Benchmark for SrFe2As2 (Fmmm)

Volume
- calculated, LDA: 16.9 Å³/atom
- calculated, PBEsol: 17.36 Å³/atom
- experiment: 18.92 Å³/atom (diffraction)